Simulation summary

When NbPd3 (I4/mmm) is measured, the volume is 14.90 Å³/atom (diffraction).
Task: estimate the GGA-PBEsol result for NbPd3 (Fmmm).
Answer: volume 15.0 Å³ per atom

Q: What does GGA-PBEsol give for HfSnS₄ (No. 65)?
A: The density of states within about 0.2 eV of the Fermi level is 0.080 states/eV per atom.

Task: estimate the PET-OMAD-S (machine-learned potential) result for Ba₉Te₂Se (No. 12).
Answer: formation energy -0.83 eV per atom

Task: estimate the MACE-MPA-0 (machine-learned potential) result for Mg₃HfZrTiN₆ (No. 5).
Answer: highest zone-centre vibration of the computed cell 615.9 cm⁻¹ and energy of mixing from Mg3HfTi2N6 and Mg3HfZr2N6 in the C2/m structure 10.58 meV/atom

In experiments on unstrained CaO (NaCl type, Fm-3m), the smallest direct gap is 6.88 eV (single crystal, 2 K, direct gap at X point).
Task: estimate the GGA-PBEsol result for rock-salt CaO (Fm-3m) (+1.8% shear strain between [110] and [001]).
Answer: calculated smallest direct gap 3.884 eV

Task: estimate the SCAN result for RbAlPH (No. 186).
Answer: electron effective mass 0.43 electron masses

Q: What does GGA-PBEsol give for Y₂Ir₂Cu (No. 71)?
A: The density of states within about 0.2 eV of the Fermi level is 0.609 states/eV per atom, the shear modulus (Hill average) is 42.71 GPa, the Young's modulus (Hill average) is 116.0 GPa, the Drude plasma energy (mean over directions) is 3.920 eV, the resistivity times mean free path, ρλ (mean over directions) is 15.45 10⁻¹⁶ Ω m² and the Poisson's ratio (Hill average) is 0.358.

Q: What does GGA-PBEsol give for CsAlSe2 (Ama2)?
A: The electron effective mass is 0.31 electron masses.